* ordered NiGe0.5Si0.5 in Pmn2_1: DFT-PBEsol theoretical band-gap energy 0.0 eV
* KLaRu2O6 in P4/mmm: DFT-PBE (remark: doubtful) magnetization M 0.1 μB per atom
* In2AlGaO6 in R3, 2 + 2 superlattice: DFT-PBE theoretical band-gap energy 1.9 eV
* HfSn3S8 in Cm: PBE+D3(BJ) lattice constant a 24.11 Å, length of lattice vector b 3.645 Å, lattice constant c 6.354 Å, density ρ 4.864 g/cc, mean nearest-neighbour (NN) spacing 2.564 Å, angle between the a and c axes of the conventional cell 104.7 °
* MoTe2, 2D form, untwisted bilayer, Te facing a hollow of the other layer: rev-vdW-DF2 (remark: doubtful) E_vac − E_VBM 5.0 eV
* LiAgTa2O6 in R32, 1 + 1 superlattice: MACE-MPA-0 (machine-learned potential) atomic volume 12 Å³/atom
* Al2Ga2P3As in Amm2, superlattice, 1/1 stacking: mBJ directional harmonic mean hole mass ⟨1/mh*⟩⁻¹ 0.318 m₀
* ScBiSe2Te, 2D form, bilayer, one layer rotated by 180°, Te over deeper-lying Se: DFT-r2SCAN (remark: doubtful) E_vac − E_VBM 6.5 eV
* fcc Rh: WC DOS near EF (about ±0.4 eV) 1.339 states/eV per atom, intraband plasma frequency ωp (isotropic average) 10.23 eV, directionally averaged resistivity–mean free path product 3.220 10⁻¹⁶ Ω m² [measured: plasma energy = 4.16 eV (from infrared Drude fit, optical); Rh (Fm-3m): product of resistivity and mean free path = 4.5 10⁻¹⁶ Ω m² (film, by Fuchs' model, Fuchs-Sondheimer fit of resistivity against thickness)]
* ZrTaCP in P4/mmm: MACE-MPA-0 (machine-learned potential) c44 67.26 GPa, frequency of the highest optical mode at Γ in the computed cell 454.6 1/cm, isotropic Poisson ratio (VRH) 0.268, longitudinal wave velocity of the polycrystalline aggregate 5.832 km/s, polycrystalline shear wave velocity 3.284 km/s, elastic Debye temperature θD 446.2 K
* FeNiB2 in Pmn2_1: AM05 DOS near EF (about ±0.4 eV) 0.485 states/eV per atom
* CdHgZnSe3 in P3m1: PET-OMat-S (machine-learned potential) ΔHf -0.5 eV per atom
* ordered CaTe0.5Se0.5 in P4/mmm, superlattice, 1/1 stacking: PBE+rVV10L atomic volume 29 Å³/atom
* ordered Hf0.5Zr0.5Cl4 in P2, superlattice, 1/1 stacking: DFT (LDA) (remark: doubtful: it includes the strain energy of another functional's geometry) ΔHf -2.0 eV per atom
* VS2, 2D form: DFT-PBEsol workfunction 6.0 eV
* NbNBr, 2D form, double layer, interlayer rotation 180°, Br at the N top site: PBE+D3(BJ) lattice constant a 3.294 Å, mean nearest-neighbour (NN) spacing 2.279 Å, vertical distance between the top and bottom atoms 8.627 Å, center-to-center interlayer distance 5.890 Å